{"compound": "rhombohedral PtSeS", "space_group": "R3m, No. 160", "system": "carriers: electrons, per-atom: 0.1", "method": "GGA-PBEsol", "SC transition temperature (electron-doped, 0.1 e⁻/atom) [K]": 5.5, "Tc (anisotropic, 0.1 e⁻/atom doping) [K]": 5.7, "e-ph coupling parameter at an excess electron concentration of 0.1 per atom": 0.65, "logarithmically averaged phonon energy ħω_log with 0.1 added electrons per atom [meV]": 17.1}
{"compound": "trigonal BaAlGeH", "space_group": "P3m1, No. 156", "method": "HSE", "calculated direct gap Eg^dir [eV]": 1.64}
{"compound": "monoclinic RbB2F7", "space_group": "C2/c, No. 15", "method": "r2SCAN+rVV10", "remark": "without LO-TO splitting", "ω_max(Γ) [cm^-1]": 1295}
{"compound": "tetragonal Li2CN2 (lithium carbodiimide)", "space_group": "I4/mmm, No. 139", "method": "r²SCAN", "magnetization M [μB per atom]": 0.00}
{"compound": "rhombohedral Na2PbSn", "space_group": "R3m, No. 160", "method": "r2SCAN+rVV10", "ρ [g/cm3]": 5.05, "energy relative to competing phases [meV atom⁻¹]": 80, "energy of cohesion [eV per atom]": 2.38, "electronic DOS g(EF) [per eV per atom]": 0.17}
{"compound": "NaTl-type LiIn", "method": "r²SCAN", "magnetization M [μB per atom]": 0.00}
{"compound": "Th3Cd2C", "space_group": "P4132", "method": "r²SCAN", "RMS Fermi velocity vF,rms [10⁵ m/s]": 1.66}
{"compound": "tetragonal TiReAl", "space_group": "I4mm, No. 107", "method": "GGA-PBEsol", "E_f [eV per atom]": -0.41}
{"compound": "cubic BaIn3", "space_group": "Pm-3m, No. 221", "system": "wavelength: 633, thickness: 10", "method": "GGA-PBE", "plasma energy (minimum over polarisation directions) [eV]": 5.55, "reflectivity R(λ = 633 nm) [%]": 81, "plasmonic quality factor −ε1/ε2 at 633 nm": 1.76, "lightness index L*": 90, "red–green coordinate a*": 4, "colour coordinate b*": 6}
{"compound": "beta-Li3PO4", "space_group": "Pmn21", "method": "r²SCAN", "remark": "without LO-TO splitting", "ω_max(Γ) [cm^-1]": 1055, "measured": "highest zone-centre phonon = 1093 cm⁻¹ (powder, infrared absorption)"}
{"compound": "tetragonal YOSe", "space_group": "P4/nmm, No. 129", "method": "r²SCAN", "ρ [g/cm3]": 5.48, "energy relative to competing phases [meV atom⁻¹]": 138, "energy of cohesion [eV per atom]": 5.88, "electronic DOS g(EF) [per eV per atom]": 0.12}
{"compound": "Cu2BeSiS4", "space_group": "I-42m", "method": "an optimally tuned hybrid (PBE-based)", "tuned fraction of short-range exact exchange [%]": 24.3, "spread Ω of the Wannier function used in the optimal tuning [Å²]": 3.41}
{"compound": "Cr2Ti2CN3", "space_group": "P4/mmm", "method": "r²SCAN", "magnetization M [μB per atom]": 0.01}
{"compound": "hexagonal MgCuAl", "space_group": "P-62m, No. 189", "method": "r²SCAN", "V/N [A^3/atom]": 15.6}
{"compound": "monoclinic WNiB2(110) surface", "space_group": "P21/m, No. 11", "system": "no spin", "method": "r²SCAN", "surface energy per unit area [J/m2]": 2.63}
{"compound": "trigonal SmThN2Cl", "space_group": "P3m1, No. 156", "system": "temperature: 300", "method": "r²SCAN", "maximum directional lattice thermal conductivity at 300 K from the Boltzmann transport equation with r2SCAN [W m-1 K-1]": 9.99, "κL (avg., isotopically pure, 300 K, r2SCAN-BTE) [W m-1 K-1]": 7.39, "four-phonon contribution to the total scattering rate of heat-carrying phonons at 300 K (BTE, r2SCAN) [%]": 10, "phonon MFP at 50% of cumulative κL at 300 K from the Boltzmann transport equation with r2SCAN [nm]": 29.3}
{"compound": "triclinic Tc2O5F4", "space_group": "P-1, No. 2", "method": "HSE", "calculated direct gap Eg^dir [eV]": 3.50}
{"compound": "monoclinic AgWO3(OH)·H2O", "space_group": "P21, No. 4", "system": "gap: HSE06, wavelength: 589, thickness: 500", "method": "r2SCAN+rVV10 with independent particles and HSE06's gap, at long wavelengths", "static refractive index in the independent-particle approximation": 2.07, "Δn(ω→0) in the IPA": 0.096}
{"compound": "bütschliite K2Ca(CO3)2", "method": "HSE", "E_f [eV per atom]": -2.08}
{"compound": "orthorhombic PbHgO2", "space_group": "Pnma, No. 62", "method": "r2SCAN+rVV10", "conduction-band density of states effective mass [m_0]": 3.33, "electron effective mass in the lightest direction [m_0]": 0.81, "maximum directional electron effective mass [m_0]": 1.26, "splitting between the lowest and next conduction bands at the conduction band minimum [eV]": 0.19, "hole density-of-states effective mass [m_0]": 4.89, "minimum eigenvalue of the hole effective-mass tensor [m_0]": 1.30}
{"compound": "Ge(OH)F", "space_group": "P212121", "method": "the Bethe-Salpeter equation (on r2SCAN's bands)", "Bethe-Salpeter binding energy Eb of the first singlet exciton [eV]": 0.742, "first bright exciton energy above S1 [meV]": 0.000, "offset above S1 of the lowest singlet exciton that is not optically dark [meV]": 0.000, "total oscillator strength of the lowest bright exciton [per nm³]": 2.91, "oscillator strength f of the lowest-energy bright exciton, maximized over light polarization [per nm³]": 8.7, "ΔEST [meV]": 791.5}
{"compound": "Mn3BN", "space_group": "Cmcm", "method": "a learned potential, quasi-harmonic to first order, on a structure that the potential relaxed and DFT didn't", "mean linear thermal expansivity at 300 K calculated with a machine-learned force field (MLFF) [ppm/K]": 8.1, "average linear CTE (300–1000 K, MLIP) [ppm/K]": 9.8, "average Grüneisen parameter at 300 K from a machine-learning potential": 1.31, "constant-volume temperature derivative of pressure at 300 K from a machine-learned force field [MPa/K]": 4.54, "linear thermal expansion coefficient along the a axis at 300 K from a machine-learning potential [ppm/K]": 6.7, "b-axis CTE at 300 K (ML potential) [ppm/K]": 9.2}
{"compound": "orthorhombic TeO2 (tellurium(IV) oxide)", "space_group": "Pmc21, No. 26", "method": "r2SCAN+rVV10", "lowest optical phonon frequency [cm^-1]": -45, "maximum zone-center phonon frequency with LO-TO splitting [cm^-1]": 794}
{"compound": "hexagonal NaGeN", "space_group": "P63mc, No. 186", "method": "a calculation of effective masses (r2SCAN on HSE06's structure, without spin-orbit coupling)", "average hole effective mass (r2SCAN) [m_0]": 1.18, "conduction-band density of states effective mass [m_0]": 0.27, "electron effective mass in the lightest direction [m_0]": 0.22, "maximum directional electron effective mass [m_0]": 0.32, "splitting between the lowest and next conduction bands at the conduction band minimum [eV]": 1.64, "hole density-of-states effective mass [m_0]": 6.30}
{"compound": "rhombohedral NaPo6Te2", "space_group": "R-3, No. 148", "method": "r²SCAN", "ρ [g/cm3]": 7.96, "energy relative to competing phases [meV atom⁻¹]": 115, "energy of cohesion [eV per atom]": 2.18, "electronic DOS g(EF) [per eV per atom]": 0.46}
{"compound": "orthorhombic AlI2Cl", "space_group": "Cmc21, No. 36", "method": "r2SCAN+D4", "ρ [g/cm3]": 3.26}
{"compound": "tetragonal YBiTe", "space_group": "P4/nmm, No. 129", "method": "GGA-PBEsol", "calculated energy band gap [eV]": 0.00}
{"compound": "tetragonal Ti2Si", "space_group": "I4/mcm, No. 140", "method": "r²SCAN", "V/N [A^3/atom]": 15.4}
{"compound": "trigonal NaSn2P2", "space_group": "P-3m1, No. 164", "method": "r2SCAN+rVV10", "sliding barrier ΔE_slide [meV Å⁻²]": 20.42, "energy barrier for interlayer sliding at the more resistant gap if two exist [meV Å⁻²]": 20.42}
{"compound": "orthorhombic NaRhF4", "space_group": "Cmmm, No. 65", "method": "r²SCAN", "V/N [A^3/atom]": 13.2}
{"compound": "W2AuBe2", "space_group": "P4/mbm", "method": "r²SCAN", "magnetization M [μB per atom]": 0.00}
{"compound": "tetragonal Nb5Pd4P4", "space_group": "I4/m, No. 87", "method": "r²SCAN", "E_f [eV per atom]": -0.82}